Computed values

| crystal | space group | theory | heat of formation [eV/atom] | experiment |
|---|---|---|---|---|
| cubic ErPt3 | Pm-3m | r²SCAN | -1.15 | formation enthalpy -370 kJ/mol, or -0.97 eV per atom (give or take 0.019, by direct synthesis calorimetry) |
| trigonal NaBaTbCl6 | P-31c | r2SCAN+rVV10 | -2.65 | - |
| monoclinic Hf2TiNbC4 | P2/m | r²SCAN | -0.95 | - |
| rhombohedral ordered ScTe0.5Se0.5 | R-3m | r²SCAN | -1.55 | - |
| tetragonal Ni5GaS | P4/mmm | r²SCAN | -0.30 | - |
| orthorhombic Sc2Ni2Si | Immm | r²SCAN | -0.72 | - |
| tetragonal NaZn2BO4 | I-42m | r²SCAN | -2.00 | - |
| tetragonal Zr4PdAg | P4/mmm | r²SCAN | -0.30 | - |
| monoclinic Sr6AuN | C2/m | r2SCAN+rVV10 | -0.42 | - |
| trigonal Cu2Zn3 | P-3m1 | r²SCAN | -0.04 | Cu2Zn3 (phase not stated): formation enthalpy -16 kcal/mol (298 K) |
| orthorhombic FrPdH2 | Cmcm | r²SCAN | -0.29 | - |
| monoclinic BaIn2ZrCl8 | P2/m | r2SCAN+rVV10 | -1.94 | - |
| Mg3Pt2Cu | Cmmm | r²SCAN | -0.63 | - |
| monoclinic Ba2V2Te2O11 | P21/m | r²SCAN | -2.34 | - |
| Rb2Re3S6 | C2/c | r²SCAN | -0.94 | - |
| Rb2BaCeS4 | Imma | r2SCAN+rVV10 | -1.95 | - |